{"compound": "monoclinic titanium vanadium platinum selenide TiVPtSe₆", "space_group": "Cm", "system": "ultrathin sheet, number of layers: 1", "method": "r²SCAN+D3(BJ)", "ΔEf [eV atom⁻¹]": -0.7}
{"compound": "tetragonal La₄Cu₆ZnCdSn₈", "space_group": "I-42m", "method": "r²SCAN", "ΔEf [eV atom⁻¹]": -0.5}
{"compound": "tetragonal Sc-Nb-Zn compound Sc₂NbZn", "space_group": "P4/mmm", "method": "GGA-PBEsol", "ΔEf [eV atom⁻¹]": -0.1}
{"compound": "monoclinic Zr₄AsSe₂S₃", "space_group": "C2/m", "method": "TM", "remark": "doubtful: it includes the strain energy of another functional's geometry", "ΔEf [eV atom⁻¹]": -1.5}
{"compound": "monoclinic titanium manganese sulfide TiMnS₄", "space_group": "P2/m", "system": "ultrathin sheet, number of layers: 1", "method": "rVV10", "ΔEf [eV atom⁻¹]": -1.0}
{"compound": "monoclinic Ni-Ag-Cu-Al compound Ni₃AgCu₂Al₈", "space_group": "Pm", "method": "GGA-PBEsol", "ΔEf [eV atom⁻¹]": -0.2}
{"compound": "orthorhombic platinum silicide", "space_group": "Pnma", "method": "HSE06", "remark": "doubtful: it includes the strain energy of another functional's geometry", "ΔEf [eV atom⁻¹]": -0.8, "lab value": "formation enthalpy = -120 kJ/mol (298.15 K)"}
{"compound": "monoclinic Pt₄S₃Se₃Te₂", "space_group": "Cm", "system": "ultrathin sheet, number of layers: 1", "method": "r²SCAN+SOC", "remark": "doubtful: it includes the strain energy of another functional's geometry", "ΔEf [eV atom⁻¹]": -0.4}
{"compound": "cubic sodium gallium hydride Na₃GaH₆", "space_group": "Fm-3m", "method": "BLYP", "remark": "doubtful: it includes the strain energy of another functional's geometry", "ΔEf [eV atom⁻¹]": -0.1}
{"compound": "rhombohedral magnesium yttrium nitride MgY₃N", "space_group": "R-3c", "method": "HSE06", "remark": "doubtful: it includes the strain energy of another functional's geometry", "ΔEf [eV atom⁻¹]": -0.8}
{"compound": "tetragonal Ta-Rh-Ni-Cu compound TaRhNiCu", "space_group": "I-4m2", "method": "r²SCAN", "ΔEf [eV atom⁻¹]": -0.4}
{"compound": "orthorhombic Mn-Fe-Co-Ni compound Mn₂Fe₁₀CoNi", "space_group": "Amm2", "method": "r²SCAN", "remark": "doubtful: it includes the strain energy of another functional's geometry", "ΔEf [eV atom⁻¹]": 0.2}